Computed values

Crystal & Space group & lab value & Method & Volume per atom [A^3/atom] \\
\hline
Ca₃Al₂Ge₃O₁₂ & I4₁/acd & - & r2SCAN meta-GGA & 11.1 \\
PbTeO₃ & P4₁ & PbTeO3 (C2/c): volume 17.79 Å³/atom (diffraction) & r2SCAN meta-GGA & 17.7 \\
Sc₂SbTe & R3̄m & - & r²SCAN+rVV10 & 25.2 \\
Rb₃InAs₂ & Ibam & - & r²SCAN+rVV10 & 36.0 \\